First-principles data

ordered Cd₀.₂₅Zn₀.₇₅S (P3m1); HSEsol; computed max. energy gap near EF: 2.512 eV; computed E_gap (HOMO-LUMO): 2.512 eV; vs experiment: Cd0.25Zn0.75S (alloy, P63mc): band gap = 3.2 eV (film, optical absorption)
ordered YSc₂.₅In₀.₅N₄ (Cmmm), zirconium substitutional on yttrium (site 2 of 2), x_Zr = 25%; GGA-PBEsol; computed max. energy gap near EF: 0.420 eV; computed E_gap (HOMO-LUMO): 0.000 eV
GeHf3O8 (C2); HSE; computed max. energy gap near EF: 6.024 eV; computed E_gap (HOMO-LUMO): 6.024 eV
alpha-silicon nitride; r²SCAN; computed max. energy gap near EF: 5.269 eV; computed E_gap (HOMO-LUMO): 5.269 eV; vs experiment: optical gap = 5.6 eV (powder, diffuse reflectance edge)
Hg₆S₅I (P1), far configuration; DFT-LDA; computed max. energy gap near EF: 1.702 eV; computed E_gap (HOMO-LUMO): 1.702 eV
yttrium niobate (YNbO₄) (P2/c), neutral vacant oxygen site (4-fold site), 24-site supercell; HSE06@PBE; computed max. energy gap near EF: 3.123 eV; computed E_gap (HOMO-LUMO): 1.903 eV; vs experiment: undoped YNbO4 (C2/c): optical gap = 4.3 eV (luminescence excitation spectrum)
Ba3TiO5 (I4/mcm); AM05; computed max. energy gap near EF: 2.617 eV; computed E_gap (HOMO-LUMO): 2.617 eV
Cd4Se3S (P-43m), neutral Se vacancy, 32-atom cell; RPBE; computed max. energy gap near EF: 1.193 eV; computed E_gap (HOMO-LUMO): 1.193 eV
ordered Mg₀.₇₅Zn₀.₂₅O (Pmm2), fluorine substitutional on oxygen (site 4 of 4), site fraction 1/16; GGA-PBEsol; computed max. energy gap near EF: 1.730 eV; computed E_gap (HOMO-LUMO): 0.000 eV
ordered Ge₀.₁₂₅Si₀.₈₇₅ (Pmm2), tin substitutional on germanium, site fraction 1/4; GGA-PBE; computed max. energy gap near EF: 0.451 eV; computed E_gap (HOMO-LUMO): 0.451 eV
ReSSe (P1̄), chlorine substitutional on sulfur (site 1 of 2), x_Cl = 25%; GGA-PBE; computed max. energy gap near EF: 0.724 eV; computed E_gap (HOMO-LUMO): 0.000 eV; vs experiment: undoped ReSSe (alloy, P-1): optical gap = 1.39 eV (exciton peak in optical absorption)
CdMgO2 (P3m1), neutral Mg-on-Cd antisite, 36-atom cell; GGA-PBE; computed max. energy gap near EF: 0.981 eV; computed E_gap (HOMO-LUMO): 0.981 eV